First-principles data

Q: What does GGA-PBEsol give for the (100) surface plane of orthorhombic HgZn₂SeTe₂ (space group Imm2) (6.4 Å thick layer)?
A: The electron affinity (EA) is 3.97 eV.

Task: estimate the PBE+D3(BJ) result for the (101̄1) surface plane of trigonal Li₂SnN₂ (space group P3̄m1) (7.5 Å thick layer) (remark: doubtful: it includes the strain energy of another functional's geometry).
Answer: surface formation energy 1.79 J/m²

Q: What does HSEsol give for antifluorite Mg₂Ge (space group Fm3̄m)?
A: The calculated width of the largest electronic gap close to EF is 0.511 eV and the calculated gap between the highest occupied and lowest unoccupied levels is 0.511 eV.
In the lab, it shows a band gap of 0.54 eV (polycrystal).

Task: estimate the PBE+D3 result for the (100) surface of KAgSb2S4 (space group C2) (17.1 Å film).
Answer: electron affinity (EA) 3.65 eV

Q: What does GGA-PBE give for the (100) surface plane of tetragonal CdHfAs₂O₈ (space group I4̄m2) (6.9 Å thick layer)?
A: The VBM depth below vacuum is 7.54 eV.

Task: estimate the optB86b-vdW result for monoclinic Y₂GeSiO₇ (space group Cm) (remark: doubtful: it includes the strain energy of another functional's geometry).
Answer: formation energy per atom -3.10 eV per atom

Q: What does r²SCAN give for the (010) surface of PbZnS2 (space group Cm) (7.5 Å film) (remark: doubtful: the cells may differ in a second way, such as a distortion that only some of them made, so their differences needn't come from the stated change)?
A: The electron affinity (EA) is 3.08 eV.

Q: What does EAM (force field) give for the (100) surface plane of monoclinic Ta₂WMo₂ (space group C2/m) (13.1 Å thick layer)?
A: The surface formation energy is 2.38 J/m².